First-principles data

| formula | space group | system | theory | remark | result | measured |
|---|---|---|---|---|---|---|
| U2Ir2Sn | P4/mbm | (100) surface, 3.8 Å film | DFT (r2SCAN) | doubtful | work function 3.53 eV | - |
| Mo3ReS6Te2 | Pmm2 | - | PBEsol+DMFT | - | max. long-lived d moment (PM state) 0.081 μB; largest instantaneous d-shell magnetic moment 1.751 μB | - |
| BaCa2Sn | Cmcm | (001) facet, film 9.0 angstroms in thickness | hybrid DFT (HSE06) | - | work function 2.43 eV | - |
| NiCu4 | - | (110)-oriented film, t_film ≈ 8 Å, surface ∥ parent {210}_cubic, outermost Cu → Ir | DFT (r2SCAN) | doubtful | work function 4.72 eV | - |
| VFe2Pt9 | P4/mmm | - | DFT (r2SCAN) | - | density of states within about 0.4 eV of the Fermi energy 0.779 states/eV per atom; degree of spin polarisation around EF -8.03 %; maximum spin magnetic moment on a single atom 3.634 μB | - |
| La3CuSnSe7 | P63 | Bi_{Se} defect (site 1 of 3), on 1 of 14 sublattice sites | DFT (r2SCAN) | - | a-axis lattice constant 10.90 Å; lattice parameter c 6.426 Å; average nearest-neighbor distance at the doped site 2.715 Å; change in average atomic volume 3.165 % | - |
| RbNaTlBi | R3m | (11-20) facet, film 5.3 angstroms in thickness | hybrid DFT (HSE06) | - | theoretical direct band gap 1.149 eV | - |
| Hf3NbN4 | R-3m | Ta substituting for Nb, 1 in 4 | DFT (r2SCAN) | - | density of states within about 0.4 eV of the Fermi energy 0.313 states/eV per atom | - |
| Ag2ClBr | Fmm2 | (010) surface, 5.9 Å film | PET-MAD-S 1.6 (machine-learned potential) | - | γ_surf 0.13 J/m2 | - |
| La2WO6 | Pmn21 | - | hybrid DFT (HSE06) | - | a-axis lattice constant 16.55 Å; b 8.867 Å; lattice parameter c 5.517 Å; calculated density 6.863 g/cm^3; mean distance to the closest neighbouring atom 2.018 Å; minimum atomic pair distance r_min 1.761 Å | a = 16.555, b = 8.886, c = 5.521 Å (298 K, diffraction, on the paper's own axes) |
| MgCd3Ga5 | Fmm2 | - | DFT (r2SCAN) | - | formation enthalpy 0.07 eV/atom | - |
| In2HgTe2 | P-1 | Te_{In}⁰ defect (next to 6 Te), supercell size: 30 atoms | DFT (PBEsol) | - | mean radial displacement of the defect's first coordination shell (positive outward) 0.039 Å; displacement d_max of the most displaced host atom 0.190 Å | - |
| Be2SnGeP4 | I-4 | - | PET-OMAD-S (machine-learned potential) | - | stiffness matrix element C44 62.65 GPa; ν (Hill average) 0.240; longitudinal acoustic velocity (polycrystalline average) 6.237 km s⁻¹; polycrystalline shear wave velocity 3.646 km s⁻¹; θD from elastic constants 456.0 K | - |
| Cs2NaTlF6 | Fm-3m | V_{Cs}⁰ defect, supercell size: 40 atoms, reference: pure elements | r²SCAN+D3(BJ)-ATM | - | ΔEf 7.49 eV | - |
| Rb2ThCl2I4 | C2/m | I_{Cl}⁰ defect, supercell size: 36 atoms | hybrid DFT (HSE06) | - | mean radial displacement of the defect's first coordination shell (positive outward) 0.177 Å; displacement d_max of the most displaced host atom 0.370 Å | - |
| SnGe2Se2Te | P3m1 | - | PET-MAD-S 1.6 (machine-learned potential) | - | shear modulus (VRH average) 19.17 GPa; modulus of elasticity (Hill average) 46.87 GPa; stiffness matrix element C11 74.18 GPa; stiffness matrix element C12 19.05 GPa; stiffness matrix element C13 21.86 GPa; stiffness matrix element C33 23.32 GPa | - |
| Fe2Co2Ni | R3m | (11-20) surface, 6.2 Å film | HSE12s | doubtful | work function 3.69 eV | - |
| Pb5SSe2Te2 | Imm2 | - | hybrid DFT (HSE06) | doubtful: it includes the strain energy of another functional's geometry | formation enthalpy -0.51 eV/atom | - |
| ordered ScP0.5As0.5 | P4/mmm | Li_{i}⁰ defect, supercell size: 32 atoms, reference: pure elements | MACE-MPA-0 (machine-learned potential) | - | ΔEf 0.51 eV | - |
| HfRu3C | R-3m | - | optB86b-vdW | - | density of states within about 0.4 eV of the Fermi energy 0.332 states/eV per atom | - |
| HfZrCoSi2 | I-4m2 | (100) facet, film 3.8 angstroms in thickness | DFT (r2SCAN) | doubtful: it includes the strain energy of another functional's geometry | γ_surf 1.64 J/m2 | - |
| Mg9Si5 | P63/m | Pt_{Si} defect (site 3 of 3), on 1 of 10 sublattice sites | DFT (r2SCAN) | - | a-axis lattice constant 7.218 Å; lattice parameter c 11.93 Å; average distance from the dopant site to its 9 nearest neighbors 2.749 Å; change in average atomic volume -0.823 % | - |
| Ag2CdSiS3Se | Cm | - | DFT (PBEsol) | - | average electron effective mass 0.15 m_0 | - |
| BaW3Se3 | P63/m | - | TPSS | doubtful | density of states within about 0.4 eV of the Fermi energy 0.359 states/eV per atom | - |
| Pt3Pd3Ge2Si | P-6 | - | DFT (r2SCAN) | - | formation enthalpy -0.57 eV/atom | - |
| V6WO12 | R-3 | (10-11) facet, film 11.2 angstroms in thickness | PET-OMat-S (machine-learned potential) | - | γ_surf 1.11 J/m2 | - |
| LaNiBi | P63/mmc | Sb substituting for Bi, 1 in 12 | rMS-RPBEl | - | density of states within about 0.4 eV of the Fermi energy 0.554 states/eV per atom | - |
| Ir5Rh4Co | P4/mmm | - | PET-OMat-S (machine-learned potential) | without LO-TO splitting | top zone-centre optical mode 244 cm⁻¹ | - |
| Sc5SnBi4 | I4/m | - | MACE-MPA-0 (machine-learned potential) | - | formation enthalpy -0.62 eV/atom | - |
| Y3ZnGa2 | P-3m1 | Y_{Zn}⁰ defect, supercell size: 36 atoms | hybrid DFT (HSE06) | - | density of states within about 0.4 eV of the Fermi energy 0.551 states/eV per atom | - |
| In3GaAl3P7 | R3m | Sn_{In} defect (site 1 of 3), on 1 of 9 sublattice sites | DFT (r2SCAN) | - | a-axis lattice constant 3.994 Å; lattice parameter c 69.22 Å; average distance from the dopant site to its 4 nearest neighbors 2.573 Å; change in average atomic volume 0.462 % | - |
| CsAuSe3 | C2/c | (110) surface, 11.0 Å film | PBEsol+D3(BJ) | - | ionization potential (IP) 5.02 eV | - |